First-principles data

ordered MgS₀.₂Se₀.₈ (space group Immm), +3.6% uniaxial strain along [010] by HSE06 hybrid DFT => calculated energy gap 2.63 eV
Se₂Ti (space group P6₃mc) by HSE06+D3(BJ) => volume per atom 20.6 Å^3/atom; vs measured: Se2Ti (P-3m1): volume = 21.80 Å³/atom (diffraction)